## TaNi2Cu (Pmmm), on the lattice of TaPt2Cu
MACE-MPA-0 (machine-learned potential) results
remark: without LO-TO splitting
highest Γ-point phonon frequency: 143 cm^-1

## K2FeGeTe4 (I-42m), +1% strain applied along the [001] axis
PBEsol results
largest local spin magnetic moment μ_spin: 3.243 μ_B
strain energy per atom: 0.527 meV per atom
uniaxial tensile stress (negative in compression): 0.540 GPa

## intermetallic IrCuIn2 (Pmmm)
PET-MAD-S 1.6 (machine-learned potential) results
E_f: -0.05 eV atom⁻¹

## Ca2Ga2Se5 (P-3m1), on the lattice of Ca2Al2Se5
GW (G0W0@r2SCAN) results
calculated VBM–CBM gap: 1.42 eV

## hcp hafnium metal
HSEsol results
lowest Γ-point phonon frequency excluding acoustic modes (imaginary reported as negative): 67.37 cm^-1

## GaAlBAs3 (Imm2)
r2SCAN results
directionally averaged hole effective mass (harmonic mean): 0.199 m0

## In4NAs3 (Amm2)
HSE06 results
remark: without LO-TO splitting
highest Γ-point phonon frequency: 447 cm^-1

## NiYSe (nickel yttrium selenide) (Amm2)
HSE06 results
bulk elastic modulus: 113 GPa

## InSnF5 (indium tin fluoride) (Immm), -1.5% equibiaxial strain in (001)
WC results
calculated VBM–CBM gap: 2.06 eV

## intermetallic VPt (Cmmm)
HSE06 results
remark: without LO-TO splitting
highest Γ-point phonon frequency: 322 cm^-1

## Sc2S2Te (Immm), +4.5% equibiaxial strain in (100)
PBEsol on HSE06 bands + spin-orbit coupling results
electron mobility averaged over all directions at 300 K: 34.91 cm2/V·s
mean electron mobility in the plane of strain at 300 K: 36.80 cm2/V·s
cross-plane electron mobility (normal to the strained plane, 300 K): 31.15 cm2/V·s
300 K hole mobility μp, avg. over crystal directions: 99.88 cm2/V·s
average hole mobility in the strained plane at 300 K: 47.54 cm2/V·s
hole mobility μh normal to the plane of strain at 300 K: 204.6 cm2/V·s

## 2H-tungsten disulphide, at p = 6 GPa
LDA results
cell volume per atom: 15.8 Å3/atom
expt.: WS2 (P63/mmc) at ambient pressure: volume 17.68 Å³/atom (diffraction)